Calculated properties

formula & symmetry & system & theory & remark & largest single-site spin moment (m$_{max}$) [μ_B] & measured \\
\hline
monoclinic H$_{4}$MnO$_{2}$Cl$_{2}$ & C2/m & - & PBE & - & 4.390 & - \\
orthorhombic CrSBr & Pmmn & - & PBE+rVV10L+U & - & 3.094 & ordered moment = 3.09 μB (orthorhombic FeOCl-type, for Cr, 1.8 K, neutron powder diffraction) \\
rhombohedral NiO$_{8}$ICl & R3 & nanosheet, 2 layers & PBE0 & - & 1.725 & - \\
VNbO4 & Imm2 & (100) surface, 7.9 Å film & PBE & - & 1.905 & - \\
rhombohedral MnBi$_{2}$Te$_{4}$ & R-3m & nanosheet, 2 layers & HSE06 & - & 4.443 & - \\
HfVO4 & Pc & - & r2SCAN & - & 1.012 & - \\
monoclinic CdMnSe$_{2}$ & C2/m & - & PBEsol & - & 4.140 & - \\
B2 SiCo & - & - & PBE & - & 0.622 & - \\
orthorhombic Ti$_{3}$VO$_{8}$ & C222 & - & LDA & - & 0.745 & - \\
tetragonal FeTe & P4/nmm & - & HSE06 & - & 2.985 & ordered moment = 2 μB (for Fe) \\
monoclinic VSn$_{2}$S$_{6}$ & C2/m & nanosheet, 2 layers & PBE & - & 1.006 & - \\
NiWO4 & P2/c & (001) surface, 7.4 Å film & PBEsol & - & 1.513 & - \\
orthorhombic MgFeF$_{4}$ & Cmmm & - & HSEsol & - & 3.754 & - \\
HfRuSr2O6 & #87 & - & PBE & - & 1.338 & - \\
Ni3Fe & - & (111) film, about 8 Å thick, with Pd for the outermost Ni & PBEsol & - & 2.931 & - \\
triclinic CoRu$_{15}$Ge$_{8}$Si$_{8}$ & P1 & - & r2SCAN & doubtful: the moment doesn't fit the electron count, so bands are partly filled on this k-mesh & 1.343 & - \\
rhombohedral MnO & R-3m & under +4.5% of biaxial strain in the (0001) plane & optB86b-vdW+U & - & 4.585 & unstrained MnO (NaCl type, rhombohedrally distorted, R-3m): ordered moment = 4.7 μB (for Mn) \\
monoclinic ScInAl$_{2}$N$_{4}$ & P2/m & neutral Vac$_{Sc}$, 32-atom cell & PBE & - & 0.126 & - \\
ilmenite-type MnGeO3 & R-3 & - & PBE & - & 4.780 & ordered moment = 4.6 μB (for Mn, 4.2 K, time-of-flight neutron powder diffraction) \\
cubic FePb$_{2}$TaO$_{6}$ & Fm-3m & - & PBEsol & - & 4.004 & FePb2TaO6 (alloy, R3m): ordered moment = 3.08 μB (for Fe, 10 K, neutron powder diffraction) \\
willemite-II Si$_{3}$N$_{4}$ & - & C$_{N}$, 1 in 16 & rSCAN & - & 0.386 & - \\
Li2CrO3 & Cc & (010) surface, 8.4 Å film & PBE & - & 2.236 & - \\
trigonal Ta$_{3}$Nb$_{2}$CrN$_{6}$ & P3 & - & r2SCAN & doubtful & 2.030 & - \\
rhombohedral TiCrI$_{6}$ & R3 & nanosheet, 2 layers & r2SCAN+rVV10 & - & 3.177 & - \\
CrAuS2 & #166 & - & PBE & - & 2.925 & - \\
MnTe & P63/mmc & - & HSEsol & not the ground state & 4.222 & ordered moment = 4.62 μB (for Mn, at 2 K, by neutron diffraction, on a single crystal) \\
rhombohedral In$_{2}$GaAlO$_{6}$ & R3 & neutral Vac$_{Al}$, 40-atom cell & PBE & - & 0.343 & - \\
rhombohedral NiClBr & R3m & nanosheet, 2 layers & PBE+D3(BJ) & - & 1.442 & - \\
orthorhombic MnSO$_{4}$ & Cmcm & - & PBE & - & 4.544 & ordered moment = 4.8 μB (orthorhombic, for Mn, 4.2 K) \\
trigonal CrMn$_{3}$Te$_{4}$ (10-10) surface & P-3m1 & 10.7 Å film & PBEsol & not the ground state & 3.677 & - \\
rhombohedral VCrCl$_{6}$ & R3 & - & PBE & - & 2.729 & - \\
trigonal Mo$_{2}$S$_{3}$Te & P3m1 & neutral Vac$_{Mo}$ (next to 3 S and 3 Te), 24-atom cell & HSEsol & - & 0.000 & - \\